Simulation summary

r2SCAN+SOC predicts that the (110) surface plane of CoNiCuAl in F-43m, cubic (4.0 Å slab) has a net spin moment of 0.41 μ_B/atom.

HISS predicts that the (100) surface plane of CoIn2 in Fddd, orthorhombic (7.7 Å slab) has a net spin moment of 0.59 μ_B/atom.

HSE06 gives MnCoFe6Ni16 in Cmmm, orthorhombic a net spin moment of 1.53 μ_B/atom.

r²SCAN predicts that a (010) film of Cr2O3 (about 8 Å thick, with Al for the outermost Cr) has a net spin moment of 0.60 μ_B/atom.

HSEsol predicts that BaMo2F8 in Immm, orthorhombic (remark: not the ground state) has a net spin moment of 0.55 μ_B/atom.

PBEsol gives the (110) surface plane of MgCo3Al2 in P4/mmm, tetragonal (6.1 Å slab) a net spin moment of 0.26 μ_B/atom.

PBEsol predicts that the (11-20) surface plane of CuO2Br in R-3m, rhombohedral (9.4 Å slab) has a net spin moment of 0.03 μ_B/atom.

MS-PBEl gives PrCo2Si2 in I4/mmm, tetragonal a net spin moment of 0.05 μ_B/atom.

r²SCAN gives CoPt3 in I4/mmm, tetragonal a net spin moment of 0.77 μ_B/atom. In experiments on Co0.25Pt0.75 (Pm-3m), the saturation moment per atom is 0.61 μB.

PBEsol gives MnNi2Al3 in P4/mmm, tetragonal a net spin moment of 0.33 μ_B/atom.

r²SCAN predicts that InFe2Co9N3 in P-3m1, trigonal has a net spin moment of 1.30 μ_B/atom.

r2SCAN+D3(BJ) gives Ti2VSe6 in C2/m, monoclinic a net spin moment of 0.15 μ_B/atom.